Calculated properties

| Formula | Symmetry | System | Functional | Result | measured |
|---|---|---|---|---|---|
| beta-niobium subnitride | - | (21-31) slab | DFT-r2SCAN | surface energy 2.68 J/m2 | - |
| orthorhombic Ba2SiO4 | Pnma | - | DFT-HSE06 | calculated smallest valence-to-conduction band separation at the same k-point 6.42 eV | - |
| Mg14CdZnO16 | P4/mmm | (100) surface | DFT-r2SCAN | surface energy 0.92 J/m2 | - |
| orthorhombic strontium zirconium oxide | Pnma, orthorhombic | - | DFT-HSE06 | calculated smallest valence-to-conduction band separation at the same k-point 5.34 eV | - |
| 4H-ZnS | P63mc | - | at 0 K, r²SCAN+rVV10 | maximum clamped Pockels coefficient r^S 1.92 pm/V; largest product of refractive index cubed and clamped Pockels coefficient 24.4 pm/V; constant-strain n³r normalised by the permittivity along the field for the most favourable direction 2.88 pm/V | - |
| In4PbBi3 | I4/mcm, tetragonal | (100) slab | r²SCAN+rVV10 | surface energy 0.48 J/m2 | - |
| Ni2Si(P2O7)2 | C2/c, monoclinic | - | r²SCAN+U | net spin moment 0.00 Bohr magnetons per atom | - |
| Mn2Pt5Ge | Pbam | - | r²SCAN+rVV10 | net spin moment 0.00 Bohr magnetons per atom | - |
| CuFeV4O12 | C2, monoclinic | - | r²SCAN+U | ΔH_f -2.08 eV/atom | - |
| Li8TiO6 | P63cm | - | DFT-r2SCAN | theoretical density 2.34 g/cm3; formation energy ΔE_cp relative to the most competing phases 9 meV/atom; energy of cohesion 4.63 eV/atom | - |
| Ta2Sb4O11 | P-1, triclinic | - | r²SCAN with the gap of HSE06, with independent particles | extinction coefficient k of the film at 532 nm 0.00; real part of the film's complex refractive index at 532 nm 2.33 | - |
| SrAg2Sn2 | I4/mmm | - | DFT-r2SCAN | net spin moment 0.00 Bohr magnetons per atom | - |
| K3Tb(PO4)2 | P21/m, monoclinic | (10-1) slab | DFT-r2SCAN | surface energy 0.45 J/m2 | - |
| Nb3Sb | Pm-3n | - | DFT-r2SCAN | current spin polarisation (positive for majority spin) 0.00 %; lowest plasma frequency ω_p along any direction 2.37 eV; maximum plasma frequency over all directions 2.37 eV; ρλ product 32.0 10⁻¹⁶ Ω m²; product of bulk resistivity and mean free path along the most favourable axis 32.0 10⁻¹⁶ Ω m²; ρλ figure of merit along the least favorable axis 32.0 10⁻¹⁶ Ω m² | - |
| CaMgAl3 | I-4m2, tetragonal | - | DFT-r2SCAN | rms electron velocity at the Fermi level 8.52 10⁵ m/s; plasma frequency for light polarized along a 4.94 eV; b-axis plasma frequency 4.94 eV; ω_p,c 2.96 eV | - |
| Ba(BF4)F | Pmn21, orthorhombic | - | DFT-HSE06 | calculated energy gap 10.00 eV | - |
| Tl2DyCl5 | Pnma, orthorhombic | window: 120 400 | r²SCAN+rVV10 | Raman efficiency of the most intense line between 120 and 400 cm⁻¹ 81.7 10⁻⁹ per cm and steradian; total Raman dS/dΩ (non-LO modes, 120–400 cm⁻¹) 385.6 10⁻⁹ per cm and steradian; integrated intensity of the strongest Raman peak between 120 and 400 cm⁻¹ relative to the whole spectrum 18 %; highest Γ-point phonon frequency without LO–TO splitting 261 cm^-1 | - |
| Li4Sn3 | Immm, orthorhombic | (112) slab | DFT-r2SCAN | surface energy 0.53 J/m2 | - |
| Ca4Cu2O7 | P21/c, monoclinic | - | r²SCAN+U | volume per atom 12.1 Å³ per atom | - |
| FeCo7 | Im-3m, cubic | - | r²SCAN, from the optical spectrum | ħω_p (Drude) 8.07 eV | - |
| Sb2TeS2 | C2/m | - | Boltzmann equation in r²SCAN+rVV10 | wave-like tunneling fraction of the lattice thermal conductivity at 300 K from the Boltzmann transport equation with r2SCAN 19.03 %; average phonon broadening relative to mode frequency at 300 K from the BTE with the r2SCAN functional 7.98 %; mean κ_lat at T = 300 K obtained by solving the phonon Boltzmann equation with r2SCAN force constants 1.04 W m⁻¹ K⁻¹ | - |
| AlTa2O6 | P42/mnm, tetragonal | - | r²SCAN0 | calculated smallest valence-to-conduction band separation at the same k-point 2.61 eV; theoretical density 8.50 g/cm3; formation energy ΔE_cp relative to the most competing phases 30 meV/atom | - |
| Nb3Sb2Te5 | I-43m, cubic | - | Boltzmann equation in r²SCAN | wave-like tunneling fraction of the lattice thermal conductivity at 300 K from the Boltzmann transport equation with r2SCAN 2.00 %; r2SCAN Boltzmann-transport lattice thermal conductivity anisotropy (highest/lowest direction) at 300 K 1.00; lowest principal lattice thermal conductivity at 300 K from the phonon Boltzmann equation with r2SCAN force constants 9.98 W m⁻¹ K⁻¹; average phonon broadening relative to mode frequency at 300 K from the BTE with the r2SCAN functional 0.50 %; Tr(κ_L)/3 (r2SCAN, T = 300 K) 9.98 W m⁻¹ K⁻¹ | - |
| Ba2NbO4 | I4/mmm | - | DFT-r2SCAN | theoretical density 6.36 g/cm3; formation energy ΔE_cp relative to the most competing phases 5 meV/atom; energy of cohesion 6.13 eV/atom; electronic density of states at the Fermi level N(E_F) 0.29 per eV per atom | - |
| GdPd | Cmcm, orthorhombic | - | DFT-r2SCAN | shear modulus μ 23 GPa; Young's modulus E 63 GPa | - |
| Zn2HfO4 | C2/m, monoclinic | - | DFT-HSE06 | calculated smallest valence-to-conduction band separation at the same k-point 4.56 eV; calculated band gap in the presence of spin-orbit coupling 4.55 eV | - |
| TiRhAs | Pnma, orthorhombic | - | DFT-r2SCAN | volume per atom 14.9 Å³ per atom | volume 14.88 Å³/atom (diffraction) |
| Ag2GaBSe4 | I-4, tetragonal | - | r²SCAN+rVV10 | ΔH_f -0.32 eV/atom | - |
| YMgPd | P-62m, hexagonal | (21-30) slab | DFT-r2SCAN | surface energy 1.14 J/m2 | - |
| Sr3Al2Si2 | Immm, orthorhombic | - | DFT-PBEsol | theoretical density 3.27 g/cm3; formation energy ΔE_cp relative to the most competing phases -7 meV/atom; electronic density of states at the Fermi level N(E_F) 0.30 per eV per atom | - |
| double perovskite barium manganese tungstate | Fm-3m, cubic | temperature: 300, mass of: W, mass: 96.0 | Boltzmann equation in the hybrid HSE06, with W's mass set to 96 | phonon ⟨Γ/ω⟩ at 300 K (HSE06, BTE, modified mass for one element) 2.66 %; relative coherence contribution to the lattice thermal conductivity at 300 K (BTE, HSE06, mass of one element modified) 9.45 %; Γ_4ph/Γ_total of heat-carrying modes (300 K, BTE, HSE06, modified mass for one element) 15.4 %; median mean free path for heat conduction at 300 K from the phonon Boltzmann equation with HSE06 and a modified mass for one element 8.2 nm | - |
| As4Se5 | P21, monoclinic | - | DFT-HSE06 | calculated energy gap 1.98 eV | - |